With HSE06 hybrid DFT, we obtain for the (11-20) surface of Sr2YSbO6 [R-3] (11.7 Å film) a VBM depth below vacuum of 6.62 eV.
Calculations on the (110) surface plane of Hf2RuZn [P4/mmm, No. 123] (11.4 Å film) with PET-MAD-S 1.6 (machine-learned potential) yield a specific surface energy of 1.86 J m-2.
Calculations on platinum at the niobium position (Pt_Nb) (site 2 of 2) in NbIr [Pmma, No. 51] (1 in 12) with HSEsol yield a density of states within about 0.4 eV of the Fermi energy of 0.534 states/eV per atom.
Calculations on a neutral niobium vacancy defect (Vac_Nb) (site 2 of 2) in HfTaNbN3 [P3m1, No. 156] (48-atom cell, from the pure elements) with r2SCAN meta-GGA yield a defect formation energy of 3.33 eV.
With HSE06 hybrid DFT, we obtain for tin at the antimony position (Sn_Sb) in LiCa3SbO6 [R-3c, No. 167] (1 in 4) a calculated maximum gap around the Fermi energy of 4.820 eV, a calculated highest occupied to lowest unoccupied eigenvalue gap of 0.520 eV, a net μ_spin per cell of 1 Bohr magnetons and a largest single-site spin moment (m_max) of 0.156 Bohr magnetons.
With DFT (PBEsol), we obtain for PuZn2 [Fd-3m] a ΔHf of -0.27 eV atom⁻¹.
With r2SCAN+rVV10, we obtain for GeCu2O4 [C2/c] a largest single-site spin moment (m_max) of 0.688 Bohr magnetons. In experiments on GeCu2O4 (I41/amd), the ordered moment is 0.89 μB (for Cu, 2 K, neutron powder diffraction).
Calculations on the (0001) surface plane of Mg2PdAl [P63/mmc, No. 194] (8.6 Å film) with v2-sregTM yield a density of states within about 0.2 eV of the Fermi energy of 0.294 states/eV per atom.
With r2SCAN meta-GGA, we obtain for the (001) surface plane of LaZr8 [I4/mmm, No. 139] (9.0 Å film) a work function Φ of 3.57 eV.
With r2SCAN meta-GGA, we obtain for O substituting for N (site 4 of 6) in ScGa2Al3N6 [P3m1] (1 in 18) a unit-cell parameter a of 3.181 Å, a c-axis lattice parameter of 15.69 Å, a mean distance between the dopant and its 4 nearest neighbours of 2.044 Å and a relative change in mean atomic volume of 0.792 %.
With PBEsol+SOC, we obtain for the (100) surface plane of UPS [P4/nmm, No. 129] (9.3 Å film) (remark: doubtful) a calculated band gap of 0.00 eV. In the lab, bulk UPS (P4/nmm) shows a band gap of 0 eV (metallic, no gap).
Calculations on Mg2AgGaSe2S2 [Fmm2] with DFT (PBEsol) yield a cell volume per atom of 23.4 A^3/atom.